Within r2SCAN+D3(BJ), H3S2 (#1) is found to have an average volume per atom of 14.3 Å³/atom.
Pt5CuP (P4/mmm) was studied in DFT (LDA), where its average volume per atom equals 14.4 Å³/atom.
TaNb2MoS8 (P-6m2) (+4.5% uniaxial strain along [1-100]) was studied in rev-vdW-DF2, where its average volume per atom equals 19.5 Å³/atom.
KClF6 (#166) was studied in PET-MAD-S 1.6 (machine-learned potential), where its average volume per atom equals 14.8 Å³/atom.
ordered In0.625Ga0.375As (#12) was studied in DFT (LDA), where its average volume per atom equals 21.0 Å³/atom.
MnFe3Al4 (P4/mmm) was studied in MACE-MPA-0 (machine-learned potential), where its average volume per atom equals 12.0 Å³/atom.
HfTi2Cr2N5 (R3m) (-2.4% biaxial strain in the (10-10) plane) was studied in SevenNet-0 (machine-learned potential), where its average volume per atom equals 9.6 Å³/atom.
PbGeAs2 (#122) was studied in LAK (remark: doubtful: it relaxed to a cell whose proportions differ from the given one's by over 8%), where its average volume per atom equals 29.4 Å³/atom.
Within MACE-MPA-0 (machine-learned potential), CrAu2 (#139) (uniaxial [001] strain of -1.2%) is found to have an average volume per atom of 17.3 Å³/atom.
RbBrF (#139) was studied in TM, where its average volume per atom equals 25.9 Å³/atom.
Hf3NbN4 (#15) was studied in DFT-r2SCAN, where its average volume per atom equals 11.3 Å³/atom.
Within SevenNet-l3i5+D3(BJ) (machine-learned potential), Cd2HgZnS4 (#6) (+3% biaxial strain parallel to (001)) is found to have an average volume per atom of 24.5 Å³/atom.
C2H2N2S2 (#61) (at 1.5 GPa) was studied in DFT (LDA), where its average volume per atom equals 11.9 Å³/atom. Experiment gives C2H2N2S2 (Pbca) at ambient pressure a volume of 14.53 Å³/atom (296 K, diffraction).
CsCr5S8 (#12) (at 0.5 GPa) was studied in DFT-r2SCAN, where its average volume per atom equals 19.3 Å³/atom. Measurements on CsCr5S8 (C2/m) at ambient pressure find a volume of 18.73 Å³/atom (diffraction).
Within DFT-HSE06, Nb3W (Immm) is found to have an average volume per atom of 17.3 Å³/atom.
MoGe2 (#180) (+1.5% biaxial strain parallel to (0001)) was studied in DFT-HSE06, where its average volume per atom equals 15.1 Å³/atom. Experimentally, unstrained MoGe2 (Pnma) has a volume of 15.65 Å³/atom (diffraction).
Within PET-OMat-S (machine-learned potential), Sc8Ge4TeSe3 (#166) is found to have an average volume per atom of 21.7 Å³/atom.
PdIn2F5 (#123) (-1% biaxial strain parallel to (001)) was studied in DFT-r2SCAN, where its average volume per atom equals 18.4 Å³/atom.
MnCo7 (#225) (-0.5% biaxial strain parallel to (110)) was studied in SevenNet-l3i5 (machine-learned potential), where its average volume per atom equals 10.3 Å³/atom.
ScGa3Al2N6 (#21) was studied in DFT-r2SCAN, where its average volume per atom equals 11.6 Å³/atom.
Within SevenNet-l3i5 (machine-learned potential), AgRh7 (#166) is found to have an average volume per atom of 14.7 Å³/atom.
Within PET-OMat-S (machine-learned potential), Cd5SSeTe3 (#8) (+1.5% biaxial strain parallel to (001)) is found to have an average volume per atom of 33.1 Å³/atom.
Within DFT-r2SCAN, AgInSe2 (#38) is found to have an average volume per atom of 28.3 Å³/atom. As measured, AgInSe2 (I-42d) has a volume of 27.27 Å³/atom (diffraction).
Within DFT-HSE06, Ca2CuO3 (#71) (at 15 GPa) is found to have an average volume per atom of 11.2 Å³/atom. In experiments on Ca2CuO3 (Immm) at ambient pressure, the volume is 12.56 Å³/atom (diffraction).